First-principles data

PBEsol+DMFT predicts that monoclinic Co3 Fe2 Pd4 (No. 12) has a largest lasting moment of a d shell in the paramagnet of 2.729 μB and a largest instantaneous moment of a d shell of 2.892 μB.

AM05 gives orthorhombic Fe1 O4 Rb2 (No. 63) (no spin) a volume of 20 Å³/atom.

HSE06 gives hexagonal Nb1 S1 (No. 187) (+2% biaxial strain in the (10-10) plane) a computed band gap of 0.0 eV.

SevenNet-l3i5 (machine-learned potential) predicts that eta-AuSn4 (Ccce) has a formation energy of -0.1 eV/atom. When AuSn4 (η, Aea2) is measured, the formation enthalpy is -38.7 kJ/mol (273 K).

HSE06 gives tetragonal Np1 P1 Se1 (No. 129) a density of states within about 0.2 eV of the Fermi level of 0.445 states/eV per atom, a spin polarisation near the Fermi level of 69.00 % and a largest spin moment on one atom of 3.227 μB.

r2SCAN predicts that HfPdMn (I4mm) has a transverse speed of sound in a polycrystal of 2.280 km/s and an elastic Debye temperature of 295.4 K.

r²SCAN+rVV10 predicts that trigonal Hf1 Se6 V1 Zr1 (No. 149) has a volume of 24 Å³/atom.

HSE06 predicts that trigonal C1 Mo3 N3 Nb1 (No. 156) has a computed band gap of 0.0 eV.

HISS predicts that cubic As1 U1 (No. 225) (remark: doubtful) has a volume of 28 Å³/atom. As measured, it has a volume of 23.96 Å³/atom (diffraction).

PBEsol gives Co4NiCu3 (R-3m) a density of states within about 0.2 eV of the Fermi level of 1.013 states/eV per atom, a spin polarisation near the Fermi level of -70.57 % and a largest spin moment on one atom of 1.711 μB.

SCAN predicts that rhombohedral Ni3 Y1 (No. 166) has a magnetic moment of 0.2 μB/atom. As measured, it has a saturation moment per atom of 0.03 μB (magnetic measurement).

PBEsol+DMFT predicts that RbCoGaF6 (P-31c) has a largest lasting moment of a d shell in the paramagnet of 2.928 μB and a largest instantaneous moment of a d shell of 2.940 μB.

rVV10 gives trigonal In1 Sb1 Te3 (No. 156) a formation energy of -0.2 eV/atom.

r2SCAN gives monoclinic C1 Co1 Re1 Si2 Y2 (No. 8) a volume of 16 Å³/atom.

PBEsol gives rhombohedral Ag1 Co3 Ir1 (No. 160) a magnetic moment of 1.0 μB/atom.

LDA predicts that cubic Fe1 Nb1 O6 Sr2 (No. 225) (remark: doubtful: it includes the strain energy of another functional's geometry) has a formation energy of -3.0 eV/atom.

TM gives tetragonal Cr1 Pd3 (No. 139) (at 10 GPa) a magnetic moment of 0.7 μB/atom.

LAK predicts that hexagonal Ge1 Pd1 (No. 194) (remark: doubtful: it includes the strain energy of another functional's geometry) has an energy relative to the Pnma structure of 102.5 meV/atom.

MS-B86bl gives PbPtO4 (P2/m) a density of states within about 0.2 eV of the Fermi level of 0.058 states/eV per atom.

PBEsol gives orthorhombic Mg3 Se3 Te1 Zn1 (No. 25) (on the lattice of Cd3ZnSe3Te) a mean distance to the nearest neighbour of 2.602 Å and a mean distance from the Mg site to its 4 nearest neighbours of 2.649 Å.

r²SCAN+D3(BJ) gives monoclinic C10 F4 N4 S4 (No. 14) (on the lattice of C10H4N4S4) a mean distance to the nearest neighbour of 1.394 Å and a mean distance from the F site to its first shell of neighbours of 1.321 Å.

PBEsol predicts that tetragonal Au5 Ta3 (No. 123) has a volume of 17 Å³/atom.

PBEsol predicts that tetragonal Ag1 Al3 Co1 Ni1 (No. 139) (I4/mmm order with 100% unlike pairs) has a volume of 13 Å³/atom.

PET-OMat-S+D3(BJ) (machine-learned potential) gives triclinic C6H5ClN2 (No. 2) (at 6 GPa) a lowest optical phonon at the zone centre (negative if imaginary) of 76.95 cm⁻¹.

vdW-DF2 predicts that hexagonal Al3 Ni1 Y3 Zn2 (No. 189) (+2% uniaxial strain along [0001], other dimensions held) has a density of states within about 0.2 eV of the Fermi level of 0.736 states/eV per atom, an energy relative to the unstrained cell of 2.592 meV/atom and a uniaxial stress, positive in tension of 1.894 GPa.

HSE06 predicts that monoclinic Ca2 Cr1 O6 Sb1 (No. 12) (spins up-up-down) has a largest spin moment on one atom of 2.825 μB and an energy relative to the parallel start of 2.869 meV per Cr atom. In experiments on Ca2 Cr1 O6 Sb1 (P21/c), the ordered moment is 2.564 μB (for Cr, 2 K, neutron powder diffraction).

HSE06 predicts that monoclinic Ir1 La4 S2 Se1 (No. 10) has a density of states within about 0.2 eV of the Fermi level of 0.524 states/eV per atom.

r2SCAN predicts that hexagonal Cr1 N6 Nb1 W4 (No. 187) (spins alternating (10-10) planes) (remark: doubtful: the cells may be in different spin or electronic states, so their differences needn't come from the stated change) has an energy relative to the ferromagnetic start of -799.1 meV per Cr atom.

SevenNet-l3i5 (machine-learned potential) gives tetragonal Co1 Fe1 Mn1 Pd1 (No. 119) (remark: not the ground state) a formation energy of 0.0 eV/atom.

PBEsol gives FeRh3Al2 (P4/mmm) (-2.4% biaxial strain in the (001) plane, other dimensions held) a mean distance to the nearest neighbour of 2.516 Å, a shortest distance from Al to its first shell of neighbours of 2.502 Å and a longest distance from Al to its first shell of neighbours of 2.535 Å.

PBEsol predicts that tetragonal Br2 Cl4 Se1 Tl2 (No. 139) (+1.5% biaxial strain in the (001) plane) has an electron effective mass of 0.43 m_e.

MN15 predicts that rhombohedral Cr1 Cs1 Te2 (No. 160) (at 0.5 GPa) has a magnetic moment of 0.8 μB/atom.